Calculated properties

PBEsol+U predicts that ilmenite NiTiO3 in R-3 has a calculated E_gap of 2.72 eV. GGA-PBE gives the (010) surface of YIn2Cu3O6 in C2/m (5.1 Å film) a calculated E_gap of 0.90 eV. SCAN predicts that the (11-20) surface of MgGeN2 in P3m1 (9.6 Å film) has a calculated E_gap of 1.04 eV. Measurements on MgGeN2 (Pna21) find a band gap of 4.28 eV (film, optical transmittance). r²SCAN+D4 predicts that cubic CsBiO3 in Pm-3m has a calculated E_gap of 0.00 eV. GGA-PBE gives a film, in (0001) orientation, of SiO2 (~7 Å thick) a calculated E_gap of 3.56 eV. PBEsol0 gives a sheet of CdCl2-type CoCl2 in R-3m (4 layers) a calculated E_gap of 4.79 eV. When CoCl2 (R-3m) is measured, the band gap is 3.9 eV (film, 1 layer, scanning tunnelling spectroscopy at low temperature). GGA-PBE predicts that InGaBi2 in R-3m has a calculated E_gap of 0.00 eV. GGA-PBEsol gives a cubic Li2AgPb(110) slab in F-43m (7.0 Å thick layer) a calculated E_gap of 0.00 eV. HSE06@PBE gives a film, in (100) orientation, of HfO2 (~10 Å thick) a calculated E_gap of 6.05 eV. GGA-PBEsol predicts that an orthorhombic NaCoF4(010) slab in Cmmm (7.1 Å thick layer) has a calculated E_gap of 0.26 eV. GGA-PBEsol predicts that a hcp Re(11-20) slab in P63/mmc (5.5 Å thick layer) has a calculated E_gap of 0.00 eV. Experiment gives bulk Re (P63/mmc) a band gap of 0 eV (a metal, no gap). HSE06 hybrid DFT predicts that orthorhombic RuNiSi2 in Pmn21 (remark: doubtful) has a calculated E_gap of 0.45 eV. r2SCAN meta-GGA predicts that an orthorhombic ordered Mg0.25Cd0.25Zn0.5O(010) slab in Amm2 (11.8 Å thick layer) has a calculated E_gap of 0.00 eV. GGA-PBEsol predicts that trigonal Cd2PI in P3m1 (remark: doubtful: the gap is so narrow that the bands may be crossed or inverted) has a calculated E_gap of 0.05 eV. HSE06@PBE gives a two-dimensional crystal of monoclinic ordered W0.5Mo0.5SSe in Pm (layer count 1) a calculated E_gap of 2.13 eV. Measurements on W0.5Mo0.5SSe (alloy, P63/mmc) find an optical gap of 1.74 eV (nanostructure, UV-Vis absorbance). GGA-PBEsol gives an orthorhombic BaAg2SnSe4(010) slab in I222 (11.1 Å thick layer) a calculated E_gap of 0.94 eV. When bulk BaAg2SnSe4 (I222) is measured, the band gap is 1.42 eV (298 K, diffuse reflectance).